At the PBE+U level, CsCo₂NbO₆ in Pmn2₁ shows a mean atomic volume of 18 Å^3/atom.

At the PBEsol level, FeB-type TiSi in Pnma (-1% uniaxial strain along [010]) shows a mean atomic volume of 14 Å^3/atom.

At the PET-MAD-S 1.6 (machine-learned potential) level, BaSrSn₆ in Fm-3m shows a mean atomic volume of 30 Å^3/atom.

At the PBE level, Co₄HfZrSi₄ in Cmmm (+1.5% uniaxial strain along [010]) shows a mean atomic volume of 14 Å^3/atom.

According to PET-OMat-S+D3(BJ) (machine-learned potential), InGa3N4 in Amm2 (-0.5% biaxial strain in the (010) plane) has a mean atomic volume of 12 Å^3/atom.

According to PBEsol, InLi3Se2 in Cmme has a mean atomic volume of 29 Å^3/atom.

At the PBE+D3(BJ) level, Ti₄SSe₅Te₂ in Pm shows a mean atomic volume of 22 Å^3/atom.

According to PBE, Li₂AuBi in F-43m has a mean atomic volume of 20 Å^3/atom. Experimentally, it has a volume of 18.38 Å³/atom (diffraction).

At the PBEsol level, W2Cr5N7 in P-6m2 shows a mean atomic volume of 9 Å^3/atom.

According to r2SCAN, Hf₃TiNb₂N₆ in C2/m (+3% uniaxial strain along [001]) has a mean atomic volume of 11 Å^3/atom.

At the PBE+D4 level, AuInTe2 in P-6m2 shows a mean atomic volume of 34 Å^3/atom.

According to SevenNet-l3i5 (machine-learned potential), CO2 in P6422 has a mean atomic volume of 8 Å^3/atom. As measured, CO2 (Pa-3) has a volume of 14.82 Å³/atom (150 K, diffraction).

At the PBEsol level, BaGa₂As₂ in P2₁/c shows a mean atomic volume of 25 Å^3/atom. Experiment gives BaGa2As2 (P21/c) a volume of 25.62 Å³/atom (200 K, diffraction).

At the PBEsol level, Li3N in P6/mmm (-1.5% biaxial strain in the (10-10) plane) shows a mean atomic volume of 11 Å^3/atom. As measured, unstrained Li3N (P6/mmm) has a volume of 11.36 Å³/atom (diffraction).

According to MS2, zinc-blende SiGe in F-43m has a mean atomic volume of 21 Å^3/atom.

According to PET-OMat-S (machine-learned potential), Nd2AlGaO6 in R-3 (at 15 GPa) has a mean atomic volume of 11 Å^3/atom.

At the PBE+D3 level, MgZnBr₄ in Cmmm shows a mean atomic volume of 27 Å^3/atom.

At the r2SCAN level, In₈P₃As₅ in Pm (Pm order with 46% unlike pairs) shows a mean atomic volume of 27 Å^3/atom.

According to MACE-MPA-0 (machine-learned potential), ZrW₂Mo in P2/m (at 5 GPa) has a mean atomic volume of 17 Å^3/atom.

At the PBEsol level, In₂GaP₃ in P3m1 shows a mean atomic volume of 24 Å^3/atom.

At the PET-MAD-S 1.6 (machine-learned potential) level, rhombohedral BaTiO₃ (at 4 GPa) shows a mean atomic volume of 13 Å^3/atom. Experimentally, BaTiO3 (R3m) at ambient pressure has a volume of 12.84 Å³/atom (diffraction).

At the PET-OMAD-S (machine-learned potential) level, PtCu₂ in P-3m1 shows a mean atomic volume of 13 Å^3/atom.

According to r2SCAN, Cd2SeTe in R3m has a mean atomic volume of 32 Å^3/atom.

According to rev-vdW-DF2, Ge2BiSb3Te8 in Cm (at 4 GPa) has a mean atomic volume of 29 Å^3/atom.

At the LDA level, cristobalite-like BPO₄ shows a mean atomic volume of 10 Å^3/atom. As measured, it has a volume of 10.38 Å³/atom (diffraction).

According to PBEsol, hexagonal Na₃Sb (+1.6% biaxial strain in the (0001) plane) has a mean atomic volume of 30 Å^3/atom. When unstrained Na3Sb (P63/mmc) is measured, the volume is 29.48 Å³/atom (diffraction).

At the MACE-MPA-0 (machine-learned potential) level, Li₄Mg₂SiSn in Cmm2 (+2% uniaxial strain along [001]) shows a mean atomic volume of 18 Å^3/atom.

At the PET-OMat-S (machine-learned potential) level, ZrNiGe₂Si₂ in C2 shows a mean atomic volume of 16 Å^3/atom.

At the LDA level, shandite Co₃Sn₂S₂ (-3% biaxial strain in the (11-20) plane) shows a mean atomic volume of 14 Å^3/atom. As measured, unstrained Co3Sn2S2 (R-3m) has a volume of 15.54 Å³/atom (diffraction).

At the PET-OMat-S (machine-learned potential) level, W₂MoO₉ in Cmmm (+3.6% biaxial strain in the (001) plane) shows a mean atomic volume of 17 Å^3/atom.

At the PBE level, Mn2FeNi in P4/mmm (remark: doubtful) shows a mean atomic volume of 11 Å^3/atom.

At the LDA level, RbBi₂ in Fd-3m shows a mean atomic volume of 35 Å^3/atom.